Computed values

NiSn$_{3}$O$_{4}$, two-dimensional crystal
functional: hybrid DFT (HSE06)
remark: doubtful
ionization potential: 5.82 eV

Pb$_{2}$SeTe [R-3m, #166], (11-20) slab, film 8.9 angstroms in thickness
functional: DFT-PBEsol
ionization potential: 4.77 eV

In$_{2}$GaAlP$_{4}$ [Cm, #8], (010) slab, film 10.0 angstroms in thickness
functional: DFT-PBE
ionization potential: 5.30 eV

orthorhombic calcium manganite, (100) slab, film 7.9 angstroms in thickness
functional: DFT (LDA)
remark: not the ground state
ionization potential: 5.48 eV

4H-germanium [P6$_{3}$/mmc, #194], (0001) slab, hydrogen-terminated film, 20.0 Å thick
functional: DFT-PBEsol
ionization potential: 4.17 eV

GaAlSb$_{2}$ [R3m, #160], (11-20) slab, film 11.0 angstroms in thickness
functional: PBE0@PBE
ionization potential: 5.31 eV

monoclinic AlNbO4 [C2/m], (100) surface, 5.8 Å film
functional: DFT-PBEsol
ionization potential: 7.58 eV

In$_{2}$GaPAs$_{2}$ [Imm2, #44], (010) slab, film 4.2 angstroms in thickness
functional: PBE+D3
ionization potential: 4.85 eV

wurtzite magnesium sulfide [P6$_{3}$mc, #186], (10-10) slab, film 3.5 angstroms in thickness
functional: LAK
ionization potential: 6.65 eV

Hf$_{3}$Se$_{5}$S, Te$_{\mathrm{S}}$ center in a sheet, site fraction 1/4
functional: hybrid DFT (HSE06)
ionization potential: 6.13 eV

lithium arsenide [P6/mmm, #191], (11-20) slab, film 11.3 angstroms in thickness
functional: DFT-PBE
ionization potential: 3.96 eV

CsCd$_{4}$P$_{3}$ [R-3m, #166], (11-20) slab, film 10.9 angstroms in thickness
functional: r²SCAN+D3(BJ)-ATM
ionization potential: 4.10 eV

GaAlN$_{2}$ [P3m1, #156], (11-20) slab, film 9.4 angstroms in thickness
functional: HSE06@PBE
ionization potential: 6.72 eV

lithium bismuthide [P6$_{3}$/mmc, #194], (0001) slab, film 4.2 angstroms in thickness
functional: DFT-PBEsol
ionization potential: 2.98 eV
observed: Li3Bi (Fm-3m): ionisation energy 3.6 eV (photoemissive threshold)

rock-salt lithium iodide, (110) slab, film 12.8 angstroms in thickness
functional: DFT-PBEsol
ionization potential: 5.79 eV
observed: LiI (Fm-3m): ionisation energy 7.3 eV (photoemission threshold)

PbSnI6 [R3], sheet, 1 layer
functional: HSE06@PBE
ionization potential: 6.67 eV

2H-tungsten ditelluride [P6$_{3}$/mmc, #194], two-dimensional crystal, 2 ML
functional: HSE06@PBE
ionization potential: 4.78 eV

Al$_{2}$PAs [R3m, #160], (11-20) slab, film 6.0 angstroms in thickness
functional: DFT (LDA)
ionization potential: 5.51 eV

3R-MoSSe, two-dimensional crystal, 1 monolayer
functional: DFT (LDA)
remark: doubtful
ionization potential: 6.12 eV

1T-SnSe2 [P-3m1], sheet, 5 layers
functional: PBE0@PBE
ionization potential: 6.64 eV

Ga$_{3}$As$_{2}$Sb [I-4m2, #119], (100) slab, film 10.3 angstroms in thickness
functional: DFT (r2SCAN)
ionization potential: 4.85 eV

BiSeI [Pnma], (010) surface, 6.3 Å film
functional: hybrid DFT (HSE06)
ionization potential: 6.07 eV
observed: BiSeI (Pnma): ionisation energy 6.3 eV (approximate; BiOI contamination observed on sample surface)

BeGeAs2 [R3m], (11-20) surface, 3.9 Å film
functional: DFT-PBEsol
ionization potential: 5.41 eV

boron phosphide, slab model of the (110) surface, thickness ~10 Å, N replacing the outermost P atoms
functional: DFT-PBE
ionization potential: 4.75 eV

MgO [Fm-3m], (110) surface, 6.0 Å film
functional: DFT-PBEsol
ionization potential: 4.87 eV
observed: MgO (Fm-3m): ionisation energy 6.7 eV (MIES)

Zn$_{3}$SSe$_{2}$ [P3m1, #156], (11-20) slab, film 8.0 angstroms in thickness
functional: HSE06@PBE
ionization potential: 6.56 eV

wurtzite GaN [P63mc], (10-10) surface, 8.4 Å film
functional: HSE06@PBE
ionization potential: 6.52 eV
observed: GaN (P63mc): ionisation energy 7.5 eV (p-type; sum of electron affinity and band gap)

Ge$_{2}$SSe [P2$_{1}$/m, #11], two-dimensional crystal, 4 ML
functional: DFT (LDA)
ionization potential: 4.87 eV
observed: Ge2SSe (alloy, Pnma): ionisation energy 5.6 eV (XPS)

In2AlSb3 [P3m1], (11-20) surface, 6.8 Å film
functional: DFT (LDA)
ionization potential: 4.83 eV

LaTaO4 [C2/c], (010) surface, 17.1 Å film
functional: PBE0@PBE
ionization potential: 8.49 eV

hafnium silicate [F-43m, #216], (110) slab, film 8.8 angstroms in thickness
functional: DFT (LDA)
ionization potential: 6.21 eV

Al5N2P2As [R3m], (11-20) surface, 5.4 Å film
functional: DFT (r2SCAN)
ionization potential: 5.36 eV